Calculated properties

r2SCAN predicts that SbBN2 [P3m1] (pressure: 4 GPa) has a volume of 10.4 Å³ per atom. PBE+rVV10L gives a sheet of In6TeSSe4 (+1.6% uniaxial strain in its plane, at right angles to a shortest lattice vector) a calculated smallest direct gap of 1.374 eV. PBEsol predicts that yttrium manganese hafnium germanide (YMn3Hf3Ge6) [P6mm] has a formation energy of -0.31 eV per atom. PET-OMAD-S (machine-learned potential) gives CaHfCd2Sn4 intermetallic [P4/mmm] a bulk modulus of 61 GPa. PET-OMat-S (machine-learned potential) predicts that Fe6CuSn4 intermetallic [R-3m] has a shear modulus (Hill average) of 20.43 GPa, a Young's modulus (Hill average) of 57.01 GPa, an elastic constant C11 of 123.2 GPa, an elastic constant C12 of 72.41 GPa, an elastic constant C13 of 60.56 GPa and an elastic constant C33 of 194.2 GPa. PBE gives MgCd5S3Te3 [Pm] ((001)-plane biaxial strain: +3.6%, cell clamped out of plane) a mean distance to the nearest neighbour of 2.672 Å, a shortest distance from Mg to its first shell of neighbours of 2.517 Å and a longest distance from Mg to its first shell of neighbours of 2.970 Å. PET-OMat-S (machine-learned potential) gives hexagonal FeSe [P63/mmc] a lowest optical phonon at the zone centre (negative if imaginary) of 121.1 cm⁻¹. r2SCAN gives WAg intermetallic [Pm-3m] (pressure: 4 GPa) a density of states within about 0.2 eV of the Fermi level of 1.151 states/eV per atom and a mean Fermi velocity of 3.995 10⁵ m/s. SevenNet-0+D3(BJ) (machine-learned potential) predicts that lead hafnium titanium oxide (Pb3HfTi2O9) [Cmmm] has a lowest optical phonon at the zone centre (negative if imaginary) of -175.7 cm⁻¹. HSE06@PBE gives Na2MgZnAs2 [P-4m2] (-1% biaxial strain in the (001) plane) a calculated band gap of 1.34 eV. PBE+U predicts that LiMnAs2O7 [C2] has a lattice constant a of 7.084 Å, a lattice constant b of 8.294 Å, a lattice constant c of 4.862 Å and a β of the conventional cell of 108.2 °. LDA gives hexagonal boron nitride a volume of 8.8 Å³ per atom. Experimentally, it has a volume of 9.04 Å³/atom (diffraction). PBEsol predicts that BaFe2ZrO6 [P4/mmm] has a volume of 10.5 Å³ per atom. PBE predicts that AuPdPtSn intermetallic [F-43m] (at the lattice parameters of AuCuPtSn) has a calculated band gap of 0.00 eV. r2SCAN predicts that rock salt tin monotelluride has a volume of 32.3 Å³ per atom. In the lab, SnTe (Fm-3m) shows a volume of 31.45 Å³/atom (diffraction). r2SCAN+rVV10 predicts that ordered NiGe0.25Si0.75 [Pm] has a density of states within about 0.2 eV of the Fermi level of 0.251 states/eV per atom.